First-principles data

At the HSE level, Ta4NbVC3 (No. 156) shows a computed VBM–CBM gap of 0.00 eV.
According to GGA-PBEsol, K4Na2PAs (No. 187) (remark: without LO-TO splitting) has a highest Γ-point phonon frequency of 171 cm^-1.
According to r²SCAN+rVV10, calcium metatantalate (No. 12) has a V/N of 13.6 A^3/atom. Experimentally, CaTa2O6 (Pnma) has a volume of 12.41 Å³/atom (diffraction).
According to AFQMC, beta-gallium nitride has a cohesive energy per atom of 4.570 eV atom⁻¹. Experimentally, GaN (P63mc) has a cohesive energy of 4.48 eV per atom (printed per chemical bond, four bonds per atom pair).